crystal & space group & system & functional & remark & volume [Å³/atom] & experimental value \\
\hline
Ba2SrSeO6 & Fm-3m & - & PBEsol & - & 14.5 & - \\
monoclinic Zn$_{2}$HgSe$_{2}$Te & Cm & - & HSE06 & - & 27.0 & - \\
chalcopyrite AGS & - & -3% biaxial strain in the (001) plane & MS0 & - & 21.1 & unstrained AgGaS2 (I-42d): volume 21.15 Å³/atom (diffraction) \\
trigonal AlSnO$_{3}$ & P$\bar{3}$1m & - & MACE-MPA-0 (machine-learned potential) & - & 14.2 & - \\
cubic Sc$_{2}$RuCo & Fm$\bar{3}$m & - & MS2 & - & 15.7 & - \\
tetragonal Hf$_{2}$WCu & P4/mmm & - & r2SCAN & - & 17.6 & - \\
tetragonal Mg$_{4}$RhNi & I422 & - & HISS & - & 17.6 & - \\
tetragonal CdSc$_{2}$O$_{4}$ & P$\bar{4}$2m & - & r2SCAN & - & 16.5 & - \\
V$_{2}$CGe MAX phase & - & at 3 GPa & MS-B86bl & - & 11.6 & - \\
cubic NS$_{2}$ & Im$\bar{3}$ & - & LDA & - & 17.9 & - \\
monoclinic Zr$_{4}$V$_{3}$CrGe$_{4}$ & C2/m & at 15 GPa & r2SCAN & - & 15.4 & - \\
tetragonal CsLiHgSe$_{2}$ & I$\bar{4}$m2 & - & r2SCAN & - & 28.8 & - \\
tetragonal ZrTaAg & P4/nmm & - & PET-OMAD-S (machine-learned potential) & - & 18.7 & - \\
PbHg3Te4 & P-43m & - & PET-MAD-S 1.6+D3(BJ) (machine-learned potential) & - & 37.9 & - \\
monoclinic Zr$_{2}$S$_{3}$Se & Pm & - & rVV10 & - & 23.9 & - \\
trigonal trizinc dinitride (Zn$_{3}$N$_{2}$) & P$\bar{3}$m1 & - & HSE06 & - & 11.0 & - \\
tetragonal PdCu$_{4}$ & I4/m & +0.75% uniaxial strain along [001] & r2SCAN+SOC & - & 12.2 & unstrained PdCu4 (P42/m): volume 12.44 Å³/atom (diffraction) \\
tetragonal RbKLi$_{2}$Se$_{2}$ & P4mm & +1.5% biaxial strain in the (110) plane & MACE-MPA-0 (machine-learned potential) & - & 26.6 & - \\
tetragonal Cs$_{2}$TeCl$_{4}$I$_{2}$ & I4/mmm & - & r2SCAN & - & 37.8 & - \\
orthorhombic In$_{3}$AlPAs$_{3}$ & Pmm2 & at 2 GPa & PET-MAD-S 1.6 (machine-learned potential) & - & 25.4 & - \\
tetragonal CuIn$_{3}$Sb$_{2}$Te$_{2}$ & P$\bar{4}$m2 & - & rev-vdW-DF2 & - & 34.1 & - \\
trigonal AlB$_{2}$N$_{3}$ & P3m1 & - & PET-OMAD-S (machine-learned potential) & - & 7.4 & - \\
trigonal GaAl$_{3}$AsSb$_{3}$ & P3m1 & - & HISS+SOC & - & 27.4 & - \\
orthorhombic W$_{3}$RhAl$_{4}$ & Cmmm & - & r2SCAN & - & 14.8 & - \\
orthorhombic ZrSnO$_{4}$ & Cmmm & - & vdW-DF-cx & - & 12.8 & - \\
tetragonal InAl$_{4}$P$_{5}$ & I$\bar{4}$ & - & HISS+SOC & - & 21.2 & - \\
hexagonal vanadium(II) selenide (VSe) & P6$_{3}$/mmc & -2.4% biaxial strain in the (0001) plane & MACE-MPA-0 (machine-learned potential) & not the ground state & 17.6 & unstrained VSe (P63/mmc): volume 16.59 Å³/atom (diffraction) \\
rhombohedral CaB$_{2}$HfO$_{6}$ & R$\bar{3}$c & - & SCAN+rVV10 & - & 11.2 & - \\
RuPt2Al4 & R-3m & -1% uniaxial strain along [0001] & r2SCAN & - & 15.0 & - \\
Sc2Ni2Ga & Immm & - & PBEsol & - & 15.4 & - \\
rhombohedral strontium hafnium oxide (SrHfO$_{3}$) & R$\bar{3}$c & - & PBEsol & - & 13.5 & - \\
tetragonal Pt$_{4}$Pd$_{3}$In & I4/mmm & - & SevenNet-0 (machine-learned potential) & - & 16.1 & - \\